Calculated properties

Experiment gives NTeU (P4/nmm) a volume of 19.16 Å³/atom (diffraction). At the r2SCAN+D3(BJ) level, NTeU [P4/nmm, #129] shows a volume of 20.3 Å³/atom.
According to PET-MAD-S 1.6 (machine-learned potential), Cr$_{2}$Nb$_{6}$Sn [Imm2, #44] (-3% biaxial strain in the (001) plane) has a volume of 16.5 Å³/atom.
According to CHGNet 0.3.0 (machine-learned potential), CuPt-ordered AsGa$_{2}$P has a volume of 22.0 Å³/atom.
At the rev-vdW-DF2 level, Re$_{3}$S$_{3}$SeTe$_{2}$ [Cm, #8] shows a volume of 21.0 Å³/atom.
At the PET-MAD-S 1.6 (machine-learned potential) level, NbTiZn$_{4}$ [F$\bar{4}$3m, #216] (-4.5% biaxial strain in the (001) plane) shows a volume of 13.8 Å³/atom.
At the HSE06 level, YTlSeTe [P-6m2] shows a volume of 31.9 Å³/atom.
According to r²SCAN, CuPd$_{5}$ [Cmmm, #65] has a volume of 14.4 Å³/atom.
At the PET-OMat-S (machine-learned potential) level, Al$_{5}$Ni$_{4}$Pt [P4/mmm, #123] shows a volume of 12.6 Å³/atom.
At the PBEsol level, CaHF [P4/nmm] shows a volume of 13.2 Å³/atom.
According to PBEsol+D3(BJ), C$_{16}$H$_{20}$S$_{2}$ [P$\bar{1}$, #2] has a volume of 8.4 Å³/atom.
At the HSE06 level, Al$_{4}$AsGa$_{3}$P$_{6}$ [R3m, #160] (+3.6% biaxial strain in the (0001) plane) shows a volume of 21.8 Å³/atom.
At the r²SCAN level, As$_{2}$CdFr$_{2}$Zn [P$\bar{6}$m2, #187] (+0.5% biaxial strain in the (0001) plane) shows a volume of 34.6 Å³/atom.
According to PBEsol, O$_{6}$Pb$_{2}$TiW [C2/m, #12] has a volume of 12.4 Å³/atom.
At the vdW-DF3-opt1 level, Co$_{4}$Ti$_{5}$W [P4/mmm, #123] shows a volume of 13.3 Å³/atom.
As measured, Sb (R-3m) has a volume of 29.96 Å³/atom (4 K, diffraction). At the r²SCAN level, Sb [Im$\bar{3}$m, #229] shows a volume of 26.9 Å³/atom.
According to rVV10, F [Cmce, #64] (at 2 GPa) has a volume of 11.9 Å³/atom.
According to r²SCAN, H$_{6}$NiPb [R$\bar{3}$m, #166] (-2.4% biaxial strain in the (10-10) plane) has a volume of 8.8 Å³/atom.
As measured, Lu2O3 (I213) has a volume of 13.94 Å³/atom (diffraction). According to r²SCAN, Lu$_{2}$O$_{3}$ [Cmcm, #63] has a volume of 12.6 Å³/atom.
At the PBEsol level, F$_{6}$KRe [Fm$\bar{3}$m, #225] (+3% uniaxial strain along [110]) shows a volume of 22.9 Å³/atom.
According to LDA, Hg5ZnSTe5 [P3m1] has a volume of 31.2 Å³/atom.
When unstrained ScSe (Fm-3m) is measured, the volume is 20.09 Å³/atom (diffraction). At the rSCAN level, rock-salt ScSe [Fm$\bar{3}$m, #225] (-3% biaxial strain in the (111) plane) shows a volume of 19.9 Å³/atom.
At the rVV10 level, Ne [Im$\bar{3}$m, #229] (remark: doubtful: two programs disagree under rVV10) shows a volume of 16.9 Å³/atom.
According to LDA, BaCu$_{2}$Pt$_{3}$ [P6/mmm, #191] has a volume of 17.1 Å³/atom.
At the HSE06 level, Mo$_{3}$Nb$_{2}$Ta [I4/mmm, #139] shows a volume of 16.5 Å³/atom.